| formula | space group | system | method | atomic volume [Å³ per atom] | experiment |
|---|---|---|---|---|---|
| rock-salt InAs | - | - | PET-MAD-S 1.6 (machine-learned potential) | 23 | InAs (F-43m): volume = 27.79 Å³/atom (diffraction) |
| Sr2ZrTiO6 | C2/m | - | rigid-ion Morse (force field) | 13 | - |
| MgCd$_2$S$_2$Se | P1, triclinic | - | HSE | 20 | - |
| Hg$_7$Sn | Fm$\bar{3}$m, cubic | - | rVV10 | 28 | - |
| AlB$_4$N$_3$P$_2$ | R3m, rhombohedral | - | GGA-PBEsol | 9 | - |
| Ta6AlGa | Pm-3 | - | BEEF-vdW | 18 | - |
| Ti$_2$TaLi | P4/mmm, tetragonal | - | PET-OMat-S (machine-learned potential) | 18 | - |
| α-MoTe$_2$ | - | -1.5% axial strain in the [0001] direction | r²SCAN+rVV10 | 25 | unstrained MoTe2 (P63/mmc): volume = 24.96 Å³/atom (diffraction) |
| Nb$_5$Cu | Cmmm, orthorhombic | - | HSE | 17 | - |
| CuAgBi$_2$O$_4$ | C2/m, monoclinic | - | OFR2 | 17 | - |
| PtNiAgAl3 | P4mm | - | GGA-PBEsol | 14 | - |
| beta-Ga$_2$Se$_3$ | Cc, monoclinic | biaxially strained by +1.6% in the (001) plane | LDA | 24 | unstrained Ga2Se3 (Cc): volume = 24.56 Å³/atom (diffraction) |
| LaNiAl | C2/m, monoclinic | - | GGA-PBEsol | 20 | - |
| Hf$_2$TiSiO$_8$ | I$\bar{4}$m2, tetragonal | P = 9 GPa | PET-OMat-S+D3(BJ) (machine-learned potential) | 11 | - |
| Ca$_3$ZnN$_2$O | P4/mmm, tetragonal | - | GGA-PBEsol | 15 | - |
| ZnAt2 | C2/c | - | PET-MAD-S 1.6+D3(BJ) (machine-learned potential) | 39 | - |
| damiaoite (PtIn$_2$) | - | +2.25% axial strain in the [110] direction | HSE03+SOC | 22 | unstrained PtIn2 (Fm-3m): volume = 21.37 Å³/atom (diffraction) |
| CsRb2KS2 | P-4m2 | - | GGA-PBEsol | 38 | - |
| rock-salt GaTe | Fm-3m | +2.25% biaxial strain in the (001) plane | HSE | 26 | unstrained GaTe (C2/m): volume = 29.94 Å³/atom (diffraction) |
| LaNiSb$_2$ | P4/nmm, tetragonal | - | GGA-PBEsol | 24 | - |
| Ba2TeO | P4/mmm | - | r²SCAN | 35 | Ba2TeO (P4/nmm): volume = 31.49 Å³/atom (200 K, diffraction) |
| ScAu$_2$Ga | Fm$\bar{3}$m, cubic | - | r²SCAN | 18 | - |
| TiMo3 | Immm | - | PET-OMat-S (machine-learned potential) | 16 | - |
| Ge$_3$P$_4$ | Fd$\bar{3}$m, cubic | - | HSE | 19 | - |